formula & symmetry & system & functional & remark & net magnetic moment μ [Bohr magnetons per atom] & expt. \\
\hline
RuNiPtGa & F-43m & on the lattice of RuNiPtAl & r²SCAN & - & 0.52 & - \\
Mn2Fe3Co3 & R-3m & - & PBEsol & doubtful & 0.53 & - \\
Ni3Au & P63/mmc & at the lattice parameters of Ni3In & r²SCAN+rVV10 & - & 0.51 & unstrained Ni0.75Au0.25 (alloy, Fm-3m): saturation moment per atom 0.32 μB (quenched solid solution, from saturation magnetisation extrapolated to 0 K) \\
W2CrTe4Se2 & P3m1 & in the ferromagnetic phase & rev-vdW-DF2 & - & 0.23 & - \\
FeCo2Ga & Fm-3m & at 6 GPa & v2-sregTM & - & 1.25 & FeCo2Ga (Fm-3m) at ambient pressure: saturation moment per atom 1.26 μB \\
CrPd2O6 & C2/m & ferromagnetic (010) planes stacked antiferromagnetically & rev-vdW-DF2 & - & 0.00 & - \\
CrIr & P4/mmm & - & LDA & - & 0.00 & - \\
VPd5Si & P4/mmm & at the lattice parameters of TiPd5Si & r²SCAN+D3(BJ)-ATM & - & 0.23 & - \\
MnPdSeS3 & Cm & under uniaxial strain of +1.6% in the [010] direction & rev-vdW-DF2 & - & 0.44 & - \\
Ru2Cu7Al3 & I-4m2 & - & PBEsol & - & 0.02 & - \\
Fe4Ge & I4/m & spins up-up-down & PBEsol & - & 0.53 & - \\
Pt3Au3NiSn & Amm2 & - & r²SCAN & - & 0.12 & - \\